According to r2SCAN meta-GGA, ThFe2 in P63/mmc has an E_f of 0.08 eV per atom.

According to r2SCAN+U+rVV10, orthorhombic BiCuNi2O6 in Pnnm, No. 58 has an E_f of -0.92 eV per atom.

According to r2SCAN+rVV10, triclinic MgPtMoO6 in P-1, No. 2 has an E_f of -1.89 eV per atom.

At the r2SCAN meta-GGA level, trigonal Mo5N4 in P-31m, No. 162 shows an E_f of -0.44 eV per atom.

According to r2SCAN meta-GGA, Be8SiC5 in P-4m2 has an E_f of -0.25 eV per atom.

At the LAK level, Sc4C3 in I-43d shows an E_f of -0.50 eV per atom.

According to r2SCAN meta-GGA, orthorhombic Cr2MnC in Pnma, No. 62 has an E_f of 0.08 eV per atom.

According to r2SCAN+U, orthorhombic Ti2Ge2O5 in Pmma, No. 51 has an E_f of -2.44 eV per atom.

According to r2SCAN meta-GGA, trigonal SnGe2 in P-3, No. 147 has an E_f of 0.06 eV per atom.

According to HSE06 hybrid DFT, Fe3MoO6 in Ia-3 has an E_f of -1.71 eV per atom.

At the r2SCAN+rVV10 level, trigonal LaTh2 in P-3m1, No. 164 shows an E_f of 0.03 eV per atom.

According to r2SCAN meta-GGA, monoclinic Co3NiIr5Pt in Pm, No. 6 has an E_f of 0.02 eV per atom.

According to r2SCAN meta-GGA, cubic LiSr2IO6 in Fm-3m, No. 225 has an E_f of -2.02 eV per atom.

According to r2SCAN+rVV10, triclinic BiNb2O7 in P1, No. 1 has an E_f of -2.39 eV per atom.

According to r2SCAN meta-GGA, hexagonal W2RuC in P63/mmc, No. 194 has an E_f of -0.03 eV per atom.

At the r2SCAN meta-GGA level, triclinic B17C5 in P1, No. 1 shows an E_f of -0.10 eV per atom.

At the r2SCAN+rVV10 level, triclinic Mo2Te3 in P-1, No. 2 shows an E_f of -0.25 eV per atom.

At the r2SCAN meta-GGA level, orthorhombic Bi2TeO6 in Cmce, No. 64 shows an E_f of -1.25 eV per atom.

At the r2SCAN+rVV10 level, tetragonal Sn in P42/ncm, No. 138 (no spin) shows an E_f of 0.04 eV per atom. When Sn (gray, Fd-3m) is measured, the formation enthalpy is -0.5 kcal/mol (298 K).

According to r2SCAN+rVV10, monoclinic CuSc2Te2F4 in C2/m, No. 12 has an E_f of -2.77 eV per atom.

According to r2SCAN meta-GGA, Mg3InN3 in P42/nmc has an E_f of -0.62 eV per atom.

According to r2SCAN meta-GGA, BaCaS2 in Fd-3m has an E_f of -2.39 eV per atom.

At the r2SCAN meta-GGA level, Ga2HfO5 in Cmc21 shows an E_f of -2.63 eV per atom.

At the r2SCAN+U level, orthorhombic Ti2GeO3 in Imm2, No. 44 shows an E_f of -2.46 eV per atom.

According to r2SCAN meta-GGA, tetragonal Sc2InN3 in I4/mmm, No. 139 has an E_f of -1.39 eV per atom.

At the r2SCAN+U level, rhombohedral NiCoO3 in R3, No. 146 shows an E_f of -1.04 eV per atom.

According to HSE06+D3, Bi4Te5 in C2/m has an E_f of -0.22 eV per atom. In experiments on Bi4Te5 (P-3m1), the formation enthalpy is -149.2 kJ/mol (powder, 298 K, EMF of concentration cells).

According to r2SCAN meta-GGA, monoclinic Pd7In5 in P2/m, No. 10 has an E_f of -0.56 eV per atom.

At the r2SCAN+rVV10 level, triclinic WMoO5 in P-1, No. 2 shows an E_f of -2.25 eV per atom.

According to r2SCAN+rVV10, NiMo3Te3 in C2/m has an E_f of -0.13 eV per atom.

At the r2SCAN meta-GGA level, trigonal In3N in P-3m1, No. 164 shows an E_f of 0.07 eV per atom.

At the r2SCAN meta-GGA level, monoclinic Sr4Y2(Se2)(P2Se6)Se4 in P21, No. 4 shows an E_f of -1.54 eV per atom.